DFT results

PET-OMat-S (machine-learned potential) gives chalcostibite CuSbS₂ (under 6 GPa) a cell volume per atom of 19 Å³/atom. When CuSbS2 (Pnma) at ambient pressure is measured, the volume is 20.69 Å³/atom (diffraction). PBEsol predicts that ordered ZnS₀.₄Se₀.₆ in R-3m has a cell volume per atom of 17 Å³/atom. r2SCAN+D3(BJ) predicts that γ-InSe in R3m (at 4.5 GPa) has a cell volume per atom of 26 Å³/atom. HSEsol+SOC gives Cu₂Rh₂ScHfSi₄ in C222 a cell volume per atom of 14 Å³/atom. PBEsol predicts that Ti2InC in P63/mmc (-0.75% uniaxial strain along [0001]) has a cell volume per atom of 15 Å³/atom. optB88-vdW gives ordered InP₀.₆As₀.₄ in Imm2 a cell volume per atom of 28 Å³/atom. PBEsol gives Ni₂Sc₂Si in Immm (under biaxial strain of -1.5% in the (001) plane) a cell volume per atom of 15 Å³/atom. AM05 gives GeO₂ in Pna2₁ a cell volume per atom of 15 Å³/atom. As measured, GeO2 (P42/mnm) has a volume of 9.22 Å³/atom (diffraction). PET-OMat-S (machine-learned potential) gives GaInCu₂SeS₃ in Cm a cell volume per atom of 21 Å³/atom. r2SCAN+rVV10 gives ZrCaN₂ in R-3m (under 3 GPa) a cell volume per atom of 13 Å³/atom. PBEsol predicts that SnGeP2 in I-42d has a cell volume per atom of 22 Å³/atom. rev-vdW-DF2 gives MgSc₂Ba in Fm-3m a cell volume per atom of 29 Å³/atom. PET-OMAD-S+D3(BJ) (machine-learned potential) predicts that N₂O in Pnma has a cell volume per atom of 16 Å³/atom. HSE06 gives Hf3TiBi2P2 in P3m1 a cell volume per atom of 20 Å³/atom. PET-OMat-S (machine-learned potential) gives Ba3SrTa2O9 in P-3m1 (-1.2% biaxial strain in the (10-10) plane) a cell volume per atom of 16 Å³/atom. Experiment gives unstrained Ba3SrTa2O9 (P63/mmc) a volume of 16.34 Å³/atom (diffraction). HSE06 predicts that CsNaS2 in Imm2 has a cell volume per atom of 38 Å³/atom. r2SCAN gives LiMg2NS in P4/mmm a cell volume per atom of 13 Å³/atom. HSE06 predicts that Ga7N3As4 in R3 has a cell volume per atom of 17 Å³/atom. PBEsol+U+D3(BJ) gives BiSr₂SbO₆ in R-3 a cell volume per atom of 14 Å³/atom. HSE12s gives VP₂ in P6/mmm a cell volume per atom of 13 Å³/atom. r2SCAN gives VTa₂N₃ in P-62c a cell volume per atom of 11 Å³/atom. BEEF-vdW predicts that WSrBa₂O₆ in Fm-3m has a cell volume per atom of 17 Å³/atom. PET-OMAD-S (machine-learned potential) gives K₃SeH in Pm-3m a cell volume per atom of 26 Å³/atom. PBEsol gives ordered ZnS₀.₆Se₀.₄ in R3m a cell volume per atom of 20 Å³/atom.